DFT results

Measurements on SiC (zinc blende (3C, beta), F-43m) find a bulk modulus of 225 GPa (quoted earlier experiment). PET-OMat-S (machine-learned potential) predicts that carborundum in P-4m2, No. 115 (remark: doubtful: the cell is unstable against strain in DFT) has a K_0 of 168 GPa. SevenNet-0 (machine-learned potential) predicts that LaCdPO in R-3m, No. 166 has a K_0 of 74 GPa. PET-OMAD-S (machine-learned potential) gives RbKC2 in P-1, No. 2 a K_0 of 16 GPa. MACE-MPA-0 (machine-learned potential) gives Mn4CoNi15 in P4/mmm a K_0 of 194 GPa. Experimentally, Pt (Fm-3m) has a bulk modulus of 282.7 GPa (298 K). EAM (force field) gives platinum in R-3m, No. 166 a K_0 of 268 GPa. When TiAl (γ, P4/mmm) is measured, the bulk modulus is 110 GPa (298 K). SG4 predicts that gamma titanium monoaluminide has a K_0 of 120 GPa. r²SCAN predicts that MnSnF6 in P-1, No. 2 has a K_0 of 15 GPa. GGA-PBEsol gives Co2NiAgAl4 in Pmm2, No. 25 (at the lattice parameters of Co2NiCuAl4) a K_0 of 216 GPa. GGA-PBEsol gives TaRuFeIn in F-43m, No. 216 (at the lattice parameters of TaRuFeAl) a K_0 of 346 GPa. GGA-PBEsol gives Sn4P5 in C2/m, No. 12 a K_0 of 44 GPa. r²SCAN gives B2 TiRu in Pm-3m, No. 221 a K_0 of 231 GPa. WC predicts that ZnNi3S4 in P-43m, No. 215 has a K_0 of 56 GPa. WC predicts that SrCaSn4 in P2/m, No. 10 has a K_0 of 39 GPa. PET-OMAD-S (machine-learned potential) predicts that cubic BaNbO3 (under 2 GPa) has a K_0 of 186 GPa. GGA-PBEsol gives antiperovskite Fe3CuN a K_0 of 201 GPa. PET-MAD-S 1.6 (machine-learned potential) predicts that AuCu5 in P-62m has a K_0 of 137 GPa.